Calculated properties

Cs3InH6 (R-3m) by r²SCAN => volume 23 Å³ per atom
Rh2TaSbO8 (Imm2, no. 44) by r²SCAN => volume 11 Å³ per atom
Na4TaO4Cl (P-1, no. 2) by GGA-PBE => volume 15 Å³ per atom
KBa2FeSe4 (I-42m) by r²SCAN => volume 30 Å³ per atom
CeFe2P2 (I4/mmm, no. 139) by GGA-PBE => volume 15 Å³ per atom
BaHo2PdO5 (P4/mbm) by r²SCANh => volume 14 Å³ per atom [observed: volume = 13.84 Å³/atom (diffraction)]
CsRaI3 (Cmcm, no. 63) by r²SCAN+rVV10 => volume 53 Å³ per atom
YNi4Pb (F-43m, no. 216) by r²SCAN => volume 15 Å³ per atom
tantalum disulfide (R-3m, no. 166) by r²SCAN+D3 => volume 19 Å³ per atom [observed: TaS2 (Fmm2): volume = 35.06 Å³/atom (diffraction)]
Na2RuTaO6 (R-3, no. 148) by r²SCAN => volume 13 Å³ per atom
PtGeBr6 (R-3) by rev-vdW-DF2 => volume 31 Å³ per atom
HgSnF8 (Cmmm, no. 65) by optB86b-vdW => volume 15 Å³ per atom
Rb2In3 (I4/mmm, no. 139) by r²SCAN => volume 38 Å³ per atom
spinel Ho2CdS4 by r²SCAN+rVV10 => volume 25 Å³ per atom
CdI2-type manganese(II) iodide by r²SCAN+U+rVV10 => volume 34 Å³ per atom
LaMn2Ni3 (P6/mmm, no. 191) by r²SCAN => volume 16 Å³ per atom